MACE-MPA-0 (machine-learned potential) run on Ta3Ti3In2 [I4mm] finished: Voigt–Reuss–Hill shear modulus = 44.95 GPa, polycrystalline Young's modulus (Hill) = 121.2 GPa, C11 = 205.8 GPa, C12 = 89.17 GPa, C13 = 101.0 GPa, C33 = 199.8 GPa
rigid-ion Morse (force field) run on BaSrZr₂O₆ [Pmm2] (remark: doubtful) finished: Voigt–Reuss–Hill shear modulus = 101.7 GPa, polycrystalline Young's modulus (Hill) = 257.0 GPa, Poisson's ratio (Voigt–Reuss–Hill average) = 0.263, longitudinal sound velocity vl (polycrystalline) = 7.429 km/s, shear sound speed (polycrystalline) = 4.212 km/s, elastic Debye temperature θD = 570.8 K
MACE-MPA-0 (machine-learned potential) run on La₆AsP₄Bi [C2/m] finished: Voigt–Reuss–Hill shear modulus = 40.93 GPa, polycrystalline Young's modulus (Hill) = 101.0 GPa, Poisson's ratio (Voigt–Reuss–Hill average) = 0.234, longitudinal sound velocity vl (polycrystalline) = 4.495 km/s, shear sound speed (polycrystalline) = 2.649 km/s, elastic Debye temperature θD = 283.0 K
DFT (PBEsol) run on Bi₂Te₃ [Imm2] finished: Voigt–Reuss–Hill shear modulus = 6.32 GPa, polycrystalline Young's modulus (Hill) = 17.61 GPa, Poisson's ratio (Voigt–Reuss–Hill average) = 0.393, longitudinal sound velocity vl (polycrystalline) = 2.161 km/s, shear sound speed (polycrystalline) = 0.906 km/s, elastic Debye temperature θD = 93.70 K; vs observed: Bi2Te3 (R-3m): shear modulus 18 GPa (polycrystal, 300 K, resonant ultrasound), Young's modulus 32.4 GPa (single crystal, bulk, nanoindentation), longitudinal speed of sound 2600 m/s (bulk reference value), transverse speed of sound 1.55 km/s (polycrystal, 300 K, resonant ultrasound), Debye temperature 162 K (calorimetric, low-temperature specific heat)
PET-MAD-S 1.6 (machine-learned potential) run on Hf₂Ti₂Cu₃ [P3m1] finished: Voigt–Reuss–Hill shear modulus = 50.18 GPa, polycrystalline Young's modulus (Hill) = 131.5 GPa, C11 = 199.5 GPa, C12 = 79.75 GPa, C13 = 76.15 GPa, C33 = 179.7 GPa
MACE-MPA-0 (machine-learned potential) run on Rh₂Pt₂Ni₃Al₇ [P4/mmm] finished: Voigt–Reuss–Hill shear modulus = 58.59 GPa, polycrystalline Young's modulus (Hill) = 159.1 GPa, C11 = 235.0 GPa, C12 = 151.3 GPa, C13 = 173.9 GPa, C33 = 211.0 GPa
SevenNet-0 (machine-learned potential) run on TlCu₂BiCl₆ [R-3] finished: Voigt–Reuss–Hill shear modulus = 3.48 GPa, polycrystalline Young's modulus (Hill) = 9.89 GPa, C11 = 32.78 GPa, C12 = 23.22 GPa, C13 = 19.47 GPa, C33 = 17.79 GPa
PET-OMAD-S (machine-learned potential) run on KLi₂LaBi₂ [P-3m1] finished: Voigt–Reuss–Hill shear modulus = 15.59 GPa, polycrystalline Young's modulus (Hill) = 36.67 GPa, C11 = 52.57 GPa, C12 = 2.25 GPa, C13 = 10.59 GPa, C33 = 24.19 GPa
DFT (PBEsol) run on RhPt₅Al₄ [P4/mmm] finished: Voigt–Reuss–Hill shear modulus = 57.77 GPa, polycrystalline Young's modulus (Hill) = 159.2 GPa, C11 = 267.9 GPa, C12 = 178.2 GPa, C13 = 202.1 GPa, C33 = 262.6 GPa
PET-OMAD-S+D3(BJ) (machine-learned potential) run on Na₅AuCl₄ [C2/m] finished: Voigt–Reuss–Hill shear modulus = 14.67 GPa, polycrystalline Young's modulus (Hill) = 37.23 GPa, Poisson's ratio (Voigt–Reuss–Hill average) = 0.269, longitudinal sound velocity vl (polycrystalline) = 3.646 km/s, shear sound speed (polycrystalline) = 2.050 km/s, elastic Debye temperature θD = 243.9 K
rev-vdW-DF2 run on IrSeF [P3m1], on the lattice of IrSF finished: Voigt–Reuss–Hill shear modulus = 34.72 GPa, polycrystalline Young's modulus (Hill) = 92.95 GPa, C11 = 199.4 GPa, C12 = 85.67 GPa, C13 = 70.81 GPa
rigid-ion Morse (force field) run on Ca₃SiO₅ [I4/mcm] finished: Voigt–Reuss–Hill shear modulus = 54.61 GPa, polycrystalline Young's modulus (Hill) = 138.0 GPa, C11 = 150.9 GPa, C12 = 56.12 GPa, C13 = 74.17 GPa, C33 = 169.0 GPa; vs observed: Ca3SiO5 (phase not stated): Young's modulus 135 GPa
MACE-MPA-0 (machine-learned potential) run on ScTi₂As [Cmcm] finished: Voigt–Reuss–Hill shear modulus = 55.82 GPa, polycrystalline Young's modulus (Hill) = 144.2 GPa, Poisson's ratio (Voigt–Reuss–Hill average) = 0.291, longitudinal sound velocity vl (polycrystalline) = 6.142 km/s, shear sound speed (polycrystalline) = 3.332 km/s, elastic Debye temperature θD = 423.9 K
PET-OMat-S (machine-learned potential) run on MgNa₂SnSe₄ [I-4] (remark: doubtful: it relaxed to a cell whose proportions differ from the given one's by over 8%) finished: Voigt–Reuss–Hill shear modulus = 8.37 GPa, polycrystalline Young's modulus (Hill) = 22.54 GPa, C11 = 42.55 GPa, C12 = 21.68 GPa, C13 = 21.93 GPa, C33 = 22.44 GPa
SevenNet-0 (machine-learned potential) run on Li2CdIn [Fm-3m] finished: Voigt–Reuss–Hill shear modulus = 9.15 GPa, polycrystalline Young's modulus (Hill) = 24.71 GPa, C11 = 31.65 GPa, C12 = 25.57 GPa, C44 = 18.32 GPa, Poisson's ratio (Voigt–Reuss–Hill average) = 0.351
SevenNet-l3i5 (machine-learned potential) run on TiRhCu₄ [F-43m] finished: Voigt–Reuss–Hill shear modulus = 61.77 GPa, polycrystalline Young's modulus (Hill) = 167.5 GPa, C11 = 278.1 GPa, C12 = 151.0 GPa, C44 = 60.63 GPa, Poisson's ratio (Voigt–Reuss–Hill average) = 0.356
MACE-MPA-0 (machine-learned potential) run on MoPt2Co [Cmcm] finished: Voigt–Reuss–Hill shear modulus = 121.0 GPa, polycrystalline Young's modulus (Hill) = 315.7 GPa, Poisson's ratio (Voigt–Reuss–Hill average) = 0.305, longitudinal sound velocity vl (polycrystalline) = 5.190 km/s, shear sound speed (polycrystalline) = 2.750 km/s, elastic Debye temperature θD = 378.4 K
PET-MAD-S 1.6 (machine-learned potential) run on HfTi4N [C2/c] finished: Voigt–Reuss–Hill shear modulus = 63.85 GPa, polycrystalline Young's modulus (Hill) = 164.1 GPa, Poisson's ratio (Voigt–Reuss–Hill average) = 0.285, longitudinal sound velocity vl (polycrystalline) = 5.640 km/s, shear sound speed (polycrystalline) = 3.091 km/s, elastic Debye temperature θD = 408.0 K
DFT (PBEsol) run on ZnAl₂O₄ [P-42m], on the lattice of CdAl2O4 finished: Voigt–Reuss–Hill shear modulus = 44.22 GPa, polycrystalline Young's modulus (Hill) = 111.3 GPa, C11 = 118.8 GPa, C12 = 92.35 GPa, C13 = 36.22 GPa; vs observed: unstrained ZnAl2O4 (gahnite, Fd-3m): shear modulus 95.1 GPa (Voigt-Reuss-Hill average, Brillouin scattering); unstrained ZnAl2O4 (spinel, Fd-3m): Young's modulus 242 GPa (ceramic, fully dense)
SevenNet-0 (machine-learned potential) run on Fe₃Pd₃Co₂ [Pmmm] (remark: doubtful: it relaxed to a cell whose proportions differ from the given one's by over 8%) finished: Voigt–Reuss–Hill shear modulus = 32.73 GPa, polycrystalline Young's modulus (Hill) = 90.09 GPa, Poisson's ratio (Voigt–Reuss–Hill average) = 0.376, longitudinal sound velocity vl (polycrystalline) = 4.142 km/s, shear sound speed (polycrystalline) = 1.845 km/s, elastic Debye temperature θD = 263.2 K
DFT (PBEsol) run on Ga₂Al₂As₃Sb [P3m1] finished: Voigt–Reuss–Hill shear modulus = 36.02 GPa, polycrystalline Young's modulus (Hill) = 91.19 GPa, C11 = 117.3 GPa, C12 = 44.72 GPa, C13 = 30.66 GPa, C33 = 137.6 GPa
PET-MAD-S 1.6+D3(BJ) (machine-learned potential) run on In₄GaAlAs₆ [Cm] finished: Voigt–Reuss–Hill shear modulus = 29.97 GPa, polycrystalline Young's modulus (Hill) = 77.28 GPa, Poisson's ratio (Voigt–Reuss–Hill average) = 0.289, calculated Vickers hardness (empirical relation) = 4.526 GPa, longitudinal sound velocity vl (polycrystalline) = 4.351 km/s, shear sound speed (polycrystalline) = 2.369 km/s
r2SCAN meta-GGA run on ilmenite-type MgSnO₃ finished: Voigt–Reuss–Hill shear modulus = 85.87 GPa, polycrystalline Young's modulus (Hill) = 219.0 GPa, C11 = 310.4 GPa, C12 = 130.0 GPa, C13 = 86.98 GPa
DFT-LDA run on ordered Ba₀.₅Ca₀.₅Te [P4/mmm] finished: Voigt–Reuss–Hill shear modulus = 21.64 GPa, polycrystalline Young's modulus (Hill) = 54.70 GPa, C11 = 66.07 GPa, C12 = 39.04 GPa, C13 = 10.61 GPa